DFT results

Within LDA, PbSi2CGe2 (No. 44) is found to have a compression modulus of 92 GPa.

Within PBE+U, Ba2FeTaO6 (No. 225) is found to have a V/N of 13.7 Å3/atom.

Within r2SCAN+rVV10, Sn5Ge3O8 (No. 44) (+1.5% biaxial strain in the (001) plane) is found to have a hole eff. mass (directional harmonic avg.) of 1.512 m0, an E(ε) − E(0) of 4.629 meV/atom and a mean biaxial stress (tension positive) of 3.037 GPa.

InAs (-1.5% uniaxial strain along [111]) was studied in GGA-PBE (remark: without LO-TO splitting), where its highest optical phonon frequency at Γ equals 206 1/cm. In the lab, unstrained InAs (F-43m) shows a highest zone-centre phonon of 215 cm⁻¹ (polycrystal, far-infrared reflectivity).